DFT results

Crystal & Space group & Theory & Elastic Debye temperature [K] & expt. \\
\hline
CrSi2 & I4/mmm & MACE-MPA-0 (machine-learned potential) & 772.9 & CrSi2 (P6222): Debye temperature = 793 K (single crystal, from elastic constants, from the single-crystal elastic constants of Nakamura) \\